First-principles data

DFT-LDA run on Sn2TiO4 (P42/mbc, no. 135), Ge incorporated on the Ti sublattice, 1 in 4 finished: calculated maximum bandgap in the neighbourhood of the Fermi energy = 0.866 eV, calculated occupied-unoccupied gap = 0.866 eV; vs experimental value: Sn2TiO4 (P42/mbc): optical gap 1.5 eV (roughly, the onset of the photovoltage, at an unstated temperature, by surface photovoltage spectroscopy, on a powder)
r2SCAN meta-GGA run on TaRhCu2 (I-4m2, no. 119), neutral Cu vacancy (site 2 of 2), 36-atom cell, from the pure elements finished: formation energy = 1.47 eV
HSE06 hybrid DFT run on FeNiZn2(110) slab (P4/mmm, no. 123), 3.7 Å film finished: WF = 4.27 eV
SevenNet-0 (machine-learned potential) run on YMnVSi2 (I-4m2, no. 119), neutral vanadium vacancy, 25-atom cell, from the pure elements finished: formation energy = 1.31 eV
HSE06 hybrid DFT run on Au2Cu13 (P-1, no. 2) (remark: doubtful: it includes the strain energy of another functional's geometry) finished: heat of formation = -0.01 eV atom⁻¹
r2SCAN meta-GGA run on NbVMn2(110) slab (P4/mmm, no. 123), 8.3 Å film (remark: doubtful) finished: net magnetic moment μ = 0.45 μ_B/atom
r2SCAN+D3(BJ) run on Hf2PdGe2 (P4/mbm, no. 127), As incorporated on the Ge sublattice, 1 in 12 finished: density of states within about 0.4 eV of the Fermi energy = 0.366 states/eV per atom
r2SCAN+SOC run on TiNb2Mo (Fm-3m, no. 225) finished: density of states within about 0.2 eV of the Fermi energy = 1.456 states/eV per atom, average Fermi velocity = 4.502 10⁵ m/s